Simulation summary

r2SCAN run on Ta7Ir6B8 in No. 175 (remark: has imaginary modes; without LO-TO splitting) finished: highest optical phonon frequency at Γ = 709 cm^-1
r2SCAN+rVV10 run on In2Te3 in No. 9 (remark: without LO-TO splitting) finished: highest optical phonon frequency at Γ = 191 cm^-1
r2SCAN run on Ba3Ga2N4 in Pnna (remark: without LO-TO splitting) finished: highest optical phonon frequency at Γ = 610 cm^-1
r2SCAN run on ZnGa2O4 in Imma (remark: without LO-TO splitting) finished: highest optical phonon frequency at Γ = 722 cm^-1; vs lab value: ZnGa2O4 (Fd-3m): highest zone-centre phonon 714 cm⁻¹ (Raman)
r2SCAN+U run on RbVBP2O8(OH) in P21/c (remark: without LO-TO splitting) finished: highest optical phonon frequency at Γ = 3770 cm^-1
r2SCAN run on Nb5Pd4P4 in No. 87 (remark: without LO-TO splitting) finished: highest optical phonon frequency at Γ = 381 cm^-1
r2SCAN run on BaCu2V2O8 in No. 122 (remark: without LO-TO splitting) finished: highest optical phonon frequency at Γ = 921 cm^-1
r2SCAN run on SrCaRu2O8 in No. 164 (remark: has imaginary modes; without LO-TO splitting) finished: highest optical phonon frequency at Γ = 889 cm^-1
r2SCAN+U run on delafossite CuCoO2 in R-3m (remark: without LO-TO splitting) finished: highest optical phonon frequency at Γ = 741 cm^-1
r2SCAN run on FeGa2Se4 in No. 111 (remark: without LO-TO splitting) finished: highest optical phonon frequency at Γ = 270 cm^-1
r2SCAN+rVV10 run on MgCdSe2 in No. 8 (remark: without LO-TO splitting) finished: highest optical phonon frequency at Γ = 298 cm^-1
r2SCAN+U run on La3WO7 in P21/m (remark: without LO-TO splitting) finished: highest optical phonon frequency at Γ = 806 cm^-1
r2SCAN+U run on La2CoScO6 in No. 225 (remark: has imaginary modes; without LO-TO splitting) finished: highest optical phonon frequency at Γ = 813 cm^-1
r2SCAN run on Na4P3 in No. 63 (remark: without LO-TO splitting) finished: highest optical phonon frequency at Γ = 480 cm^-1
r2SCAN+rVV10 run on C6H6O6U in Pnnm (remark: has imaginary modes; without LO-TO splitting) finished: highest optical phonon frequency at Γ = 3258 cm^-1
r2SCAN run on GaAl2N3 in Cc (remark: without LO-TO splitting) finished: highest optical phonon frequency at Γ = 732 cm^-1
r2SCAN run on LiSi2N3 in No. 36 (remark: without LO-TO splitting) finished: highest optical phonon frequency at Γ = 1080 cm^-1
r2SCAN run on Mn2ZrS4 in P4122 (remark: without LO-TO splitting) finished: highest optical phonon frequency at Γ = 367 cm^-1
r2SCAN run on Ca3SeF3 in No. 148 (remark: without LO-TO splitting) finished: highest optical phonon frequency at Γ = 314 cm^-1
r2SCAN run on RbBe2PH2 in Cmcm (remark: without LO-TO splitting) finished: highest optical phonon frequency at Γ = 1439 cm^-1
r2SCAN+rVV10 run on Bi2SeS2 in R-3m (remark: without LO-TO splitting) finished: highest optical phonon frequency at Γ = 259 cm^-1
r2SCAN run on Prussian blue analogue K2NiFe(CN)6 (remark: has imaginary modes; without LO-TO splitting) finished: highest optical phonon frequency at Γ = 2207 cm^-1
r2SCAN run on CuZrF6 in No. 12 (remark: has imaginary modes; without LO-TO splitting) finished: highest optical phonon frequency at Γ = 661 cm^-1
r2SCAN run on SmAsSe in No. 129 (remark: has imaginary modes; without LO-TO splitting) finished: highest optical phonon frequency at Γ = 181 cm^-1
r2SCAN run on BaHfGe2O7 in No. 5 (remark: without LO-TO splitting) finished: highest optical phonon frequency at Γ = 872 cm^-1
r2SCAN+rVV10 run on Ni2WSe4 in No. 121 (remark: without LO-TO splitting) finished: highest optical phonon frequency at Γ = 306 cm^-1
r2SCAN+rVV10 run on BaSrZrS4 in No. 107 (remark: has imaginary modes; without LO-TO splitting) finished: highest optical phonon frequency at Γ = 383 cm^-1
r2SCAN run on silinaite (NaLiSi2O5·2H2O) (remark: without LO-TO splitting) finished: highest optical phonon frequency at Γ = 3612 cm^-1
r2SCAN+rVV10 run on NH4CdPO4·H2O in No. 62 (remark: has imaginary modes; without LO-TO splitting) finished: highest optical phonon frequency at Γ = 3508 cm^-1
r2SCAN run on α-quartz-type AlPO4 (remark: without LO-TO splitting) finished: highest optical phonon frequency at Γ = 1229 cm^-1
r2SCAN+U run on SrVO(PO4) in No. 15 (remark: without LO-TO splitting) finished: highest optical phonon frequency at Γ = 1070 cm^-1
r2SCAN run on Ba2B2O5 in P21/c (remark: without LO-TO splitting) finished: highest optical phonon frequency at Γ = 1363 cm^-1